Computed values

According to SCAN+rVV10, Pb2Si3Ge5 in R3m, No. 160 (remark: doubtful: it includes the strain energy of another functional's geometry) has a formation energy from the elements of 0.2 eV atom⁻¹. At the r2SCAN-L level, BGa4P4Sb in R3m, No. 160 (remark: doubtful: it includes the strain energy of another functional's geometry) shows a formation energy from the elements of -0.2 eV atom⁻¹. According to SCAN, Pb2Cd2S3Te in Cm, No. 8 has a hole conductivity effective mass (directional harmonic mean) of 0.423 m₀. At the DFT-HSE06 level, SrCa3S4 in P4/mmm, No. 123 shows a bulk modulus B_0 of 57 GPa. According to r2SCAN+D3(BJ), GeSiC2 in P-6m2 (at 4.5 GPa) has an a-axis length of 3.129 Å, a length of lattice vector c of 6.316 Å, a crystal density of 3.868 g cm⁻³, an average nearest-neighbor distance of 1.807 Å, a minimum first-shell coordination distance d_min of Ge of 1.807 Å and a distance from germanium to the furthest atom in its first coordination sphere of 1.807 Å. According to MS-B86bl, GdAuSTe in R-3m, No. 166 has a total magnetic moment per atom of 1.7 Bohr magnetons per atom. At the vdW-DF-cx level, AgYTe2 in R3m, No. 160 shows a lowest zone-centre optic mode frequency (negative when imaginary) of 41.54 cm^-1. According to DFT-PBEsol, Fe2RuGa3 in P4/mmm has an elastic stiffness coefficient c13 of 170.9 GPa, an elastic stiffness coefficient c33 of 287.2 GPa, an elastic stiffness coefficient c44 of 125.4 GPa, a maximum local spin moment of 0.814 μ_B, a ν (Hill average) of 0.300 and a polycrystalline longitudinal sound velocity of 5.731 km/s. At the HISS level, TiAgF6 in P-1, No. 2 ((001) in-plane biaxial strain of +0.5%) (remark: without LO-TO splitting) shows a highest phonon wavenumber at q = 0 (without LO–TO splitting) of 684 cm^-1. According to r2SCAN+D4, Al5P2As3 in I-4m2, No. 119 (external pressure of 6 GPa) has an atomic volume of 20 Å³ per atom. At the DFT-PBEsol level, tetragonal PTO shows an atomic volume of 13 Å³ per atom. As measured, it has a volume of 12.66 Å³/atom (90 K, diffraction). According to DFT-HSE06, Mg2Hg5S7 in R3m, No. 160 (+4.5% shear deformation between [0001] and [1-100]) has a calculated direct band gap of 0.985 eV, a strain-induced change in total energy of 2.615 meV/atom and a shear stress τ of 0.748 GPa. At the MACE-MPA-0 (machine-learned potential) level, Bi4As2Se3O in Cm (remark: without LO-TO splitting) shows a highest phonon wavenumber at q = 0 (without LO–TO splitting) of 483 cm^-1. According to DFT-r2SCAN, InBN2 in P-4m2, No. 115 (external pressure of 4.5 GPa) has an a-axis length of 2.911 Å, a length of lattice vector c of 4.640 Å, a crystal density of 6.487 g cm⁻³, an average nearest-neighbor distance of 1.772 Å, a minimum first-shell coordination distance d_min of N of 1.662 Å and a distance from nitrogen to the furthest atom in its first coordination sphere of 1.662 Å. At the DFT-HSE06 level, IrCoGeSi in Pmn21 (on the lattice of IrPdGeSi) shows a calculated band gap E_g of 0.0 eV. At the DD-r2SCANH level, ZnO2 in Pa-3 (-3% biaxial strain in the (001) plane) shows a calculated band gap E_g of 5.7 eV. In the lab, ZnO2 (Pa-3) shows a band gap of 4.6 eV (nanostructure, optical absorption).